DFT results

formula & space group & system & functional & remark & highest optical phonon frequency at Γ [1/cm] & observed \\
\hline
LuAlO$_3$ & R32, No. 155 & - & r2SCAN meta-GGA & without LO-TO splitting & 712 & - \\
MgZnO$_2$ & Pmc2$_1$, No. 26 & +1% uniaxial strain along [100] & rigid-ion Morse (force field) & without LO-TO splitting & 639 & - \\
rock-salt ScN & - & - & DFT (PBE) & without LO-TO splitting & 283 & ScN (Fm-3m): highest zone-centre phonon = 340.7 cm⁻¹ (film, spectroscopic ellipsometry) \\
B$_2$AsSb & P-4m2, No. 115 & +2% biaxial strain in the (001) plane & r2SCAN meta-GGA & without LO-TO splitting & 656 & - \\
Ge$_2$STe & Pm, No. 6 & - & DFT (PBE) & without LO-TO splitting & 256 & - \\
PtCuAl & P3m1 & - & EAM (force field) & doubtful: it relaxed to a cell whose proportions differ from the given one's by over 8%; without LO-TO splitting & 281 & - \\
InBiS2 & P-6m2 & - & PET-MAD-S 1.6 (machine-learned potential) & without LO-TO splitting & 287 & - \\
Lu$_2$Ge$_2$O$_5$ & P-3m1, No. 164 & - & rVV10 & without LO-TO splitting & 473 & - \\
Ga$_4$TeSe$_2$S & P3m1, No. 156 & - & PET-MAD-S 1.6+D3(BJ) (machine-learned potential) & without LO-TO splitting & 325 & - \\
WMoCrN$_3$ & R32, No. 155 & - & SevenNet-l3i5 (machine-learned potential) & without LO-TO splitting & 620 & - \\
ZrWSe4 & Pc & - & PET-MAD-S 1.6 (machine-learned potential) & without LO-TO splitting & 269 & - \\
epsilon-CoSi & - & -3% biaxial strain in the (001) plane & DFT (PBEsol) & without LO-TO splitting & 484 & unstrained CoSi (P213): highest zone-centre phonon = 420 cm⁻¹ (single crystal, infrared reflectivity) \\
Cd5S3Se2 & R3m & +1% biaxial strain in the (0001) plane & PET-OMAD-S+D3(BJ) (machine-learned potential) & without LO-TO splitting & 298 & - \\
L12 ScAl$_3$ & - & +1.5% biaxial strain in the (001) plane & PET-OMat-S (machine-learned potential) & without LO-TO splitting & 324 & - \\
SiCO$_4$ & P2$_1$, No. 4 & - & DFT (PBEsol) & without LO-TO splitting & 1223 & - \\
HfSe2 & - & sheet, -0.8% biaxial strain in its plane & DFT (PBEsol) & without LO-TO splitting & 231 & - \\
alpha-quartz GeO$_2$ & P3$_2$21, No. 154 & - & PET-OMat-S (machine-learned potential) & without LO-TO splitting & 885 & highest zone-centre phonon = 960 cm⁻¹ (Raman) \\
zinc-blende GaSb & F-43m, No. 216 & +0.8% uniaxial strain along [001] & PBE+D3 & without LO-TO splitting & 214 & GaSb (F-43m): highest zone-centre phonon = 226 cm⁻¹ (by Raman scattering, on a bulk sample) \\
SnZnTe$_2$ & - & free-standing 2D crystal & DFT (PBEsol) & without LO-TO splitting & 213 & - \\
Ba2TiSnO6 & P4/mmm & - & DFT (PBE) & without LO-TO splitting & 685 & - \\
AgF$_2$H & R-3m, No. 166 & - & SevenNet-l3i5 (machine-learned potential) & without LO-TO splitting & 1270 & - \\
BeCd$_2$HgSe$_4$ & Pm, No. 6 & - & revPBE & doubtful; without LO-TO splitting & 560 & - \\
Ba$_2$SnPbO$_6$ & P4/mmm, No. 123 & - & MACE-MPA-0 (machine-learned potential) & without LO-TO splitting & 608 & - \\
NaLiTaNbO6 & R3 & - & DFT-LDA & without LO-TO splitting & 924 & - \\
Pb$_2$GeSn & P3m1, No. 156 & - & DFT (PBEsol) & without LO-TO splitting & 202 & - \\
ZnGeN$_2$ & P3m1, No. 156 & +1.6% uniaxial strain along [11-20] & DFT-LDA & without LO-TO splitting & 780 & unstrained ZnGeN2 (Pna21): highest zone-centre phonon = 785.9 cm⁻¹ (single crystal, polarized micro-Raman) \\
NiFI & - & free-standing 2D crystal & DFT (PBEsol) & without LO-TO splitting & 303 & - \\
wurtzite CdS & P6$_3$mc, No. 186 & +1.5% biaxial strain in the (0001) plane & DFT (PBE) & without LO-TO splitting & 275 & CdS (F-43m): highest zone-centre phonon = 246 cm⁻¹ (film, 4.1 nm, 100 K, in situ resonant Raman) \\
CsAlOS & Pmm2, No. 25 & - & MACE-MPA-0 (machine-learned potential) & without LO-TO splitting & 503 & - \\
In$_2$AlP$_2$Sb & I-4m2, No. 119 & - & DFT (PBE) & without LO-TO splitting & 363 & - \\
CaFe$_2$OS$_2$ & Pmmn, No. 59 & - & SevenNet-0 (machine-learned potential) & without LO-TO splitting & 527 & - \\
Mg6HgTe7 & R3m & - & PET-OMAD-S (machine-learned potential) & without LO-TO splitting & 267 & - \\